DFT results

According to r²SCAN, ZrRh2 in P63/mmc has a bulk modulus K of 204 GPa.
At the r²SCAN level, CrWLa2C3 in Cm shows a bulk modulus K of 116 GPa.
According to r²SCAN+rVV10, indium(II) selenide in Pnnm has a bulk modulus K of 32 GPa. In experiments on InSe (3-layer polytype, R3m), the bulk modulus is 35 GPa (ultrasonic measurement).
At the r²SCAN level, ordered Sr0.5Ca0.5ZnSi in P-3m1 shows a bulk modulus K of 58 GPa.
At the r²SCAN+rVV10 level, C16H36Ag2N8O8 in P-1 shows a bulk modulus K of 18 GPa.
According to r²SCAN, Ir3La6O in Cmc2_1 has a bulk modulus K of 64 GPa.
At the r²SCAN level, LiRbO in Pnma shows a bulk modulus K of 34 GPa.
According to r²SCAN, Zr2VB6 in P6/mmm has a bulk modulus K of 243 GPa.
At the r²SCAN level, ordered SrMg0.5Zn0.5Au in Ibam shows a bulk modulus K of 46 GPa.
According to r²SCAN+rVV10, yttrium oxide bromide in P4/nmm has a bulk modulus K of 41 GPa.
According to r²SCAN, Ir5LaSi2 in Immm has a bulk modulus K of 229 GPa.
According to r²SCAN+rVV10, YSr3S4 in Cmmm has a bulk modulus K of 65 GPa.
At the r²SCAN level, Al8Cr4Lu in I4/mmm shows a bulk modulus K of 99 GPa.
At the r²SCAN level, ordered LaAuSn0.5Si0.5 in P3m1 shows a bulk modulus K of 80 GPa.
At the r²SCAN level, CuCaO2 in Cmmm shows a bulk modulus K of 128 GPa. Experimentally, CuCaO2 (P4/mmm) has a bulk modulus of 96 GPa.
At the r²SCAN level, Y2ON in R-3m shows a bulk modulus K of 164 GPa.